Na2Li5Sn4 (R-3m): theory against experiment

### Volume
| source | value | notes |
|---|---|---|
| r2SCAN | 23.22 Å³/atom | calculated |
| expt. | 21.01 Å³/atom | diffraction |